First-principles data

* ordered Cu2CdSi0.5Ge0.5S4 [Pm]: hybrid DFT (HSE06) computed energy band gap 2.00 eV
* Cu4Ni2Sn3Sb3 [R32], +3% biaxial strain in the (11-20) plane: DFT (r2SCAN) wavenumber of the lowest-lying optical phonon at the Brillouin zone centre (negative if imaginary) 73.50 cm⁻¹
* Ga2Zn2Y [I4/mmm]: WC formation energy -0.45 eV atom⁻¹
* HfTiVN3 [P3m1], -0.8% biaxial strain in the (0001) plane: PET-OMat-S (machine-learned potential) wavenumber of the lowest-lying optical phonon at the Brillouin zone centre (negative if imaginary) 121.7 cm⁻¹
* Sn4Ni2Pd [R-3m], at 4 gigapascals: DFT (r2SCAN) wavenumber of the lowest-lying optical phonon at the Brillouin zone centre (negative if imaginary) 86.93 cm⁻¹
* Mg3ZnO4 [P4/mmm]: SevenNet-l3i5 (machine-learned potential) cell volume per atom 9.8 Å³ per atom
* Al3NP2 [P63mc]: r2SCANh computed smallest valence-to-conduction band gap at the same k-point 1.087 eV
* AgAu [Pmma]: DFT-PBEsol DOS within ~0.4 eV of E_F 0.277 states/eV per atom
* Cs2WOCl5 [I4mm]: MACE-MPA-0 (machine-learned potential) wavenumber of the lowest-lying optical phonon at the Brillouin zone centre (negative if imaginary) -25.11 cm⁻¹
* CoRhFeSi [F-43m], +2% uniaxial deformation along [001], cell otherwise fixed: DFT-PBEsol DOS within ~0.2 eV of E_F 1.335 states/eV per atom, average Fermi velocity 2.051 10⁵ m/s, spin polarization P close to the Fermi level -69.35 %, largest atomic spin magnetic moment 2.876 Bohr magnetons, E(ε) − E(0) 2.078 meV atom⁻¹, σ (uniaxial, tension positive) 3.334 GPa
* Cu3N [P6322]: DFT (r2SCAN) wavenumber of the lowest-lying optical phonon at the Brillouin zone centre (negative if imaginary) -57.02 cm⁻¹
* ordered AlP0.25As0.75 [Pmm2]: DFT (LDA) (remark: doubtful) hole eff. mass (directional harmonic avg.) 0.282 m_e
* InNi3C [Pm-3m]: hybrid DFT (HSE06) cell volume per atom 11.2 Å³ per atom
* GaAl2B6 [R-3m]: PET-MAD-S 1.6 (machine-learned potential) cell volume per atom 8.7 Å³ per atom
* Ta2O5 [Cmmm], (001) plane strained biaxially by +1%: optB88-vdW computed smallest valence-to-conduction band gap at the same k-point 2.931 eV; vs lab value: unstrained Ta2O5 (Amm2): band gap 4.0 eV (powder, diffuse reflectance)
* ZrS2 [P63mc], +1% uniaxial strain along [11-20]: HSE06+D3 c-axis lattice parameter 12.07 Å, calculated density 3.649 g/cm³, avg. NN distance r_NN 2.553 Å, shortest Zr–X distance (X in the first shell) 2.553 Å, longest Zr–X distance (X = first-shell neighbor) 2.562 Å, avg. transverse strain ε_T -0.178 %; vs lab value: unstrained ZrS2 (hexagonal, P-3m1): density 3.87 g/cm³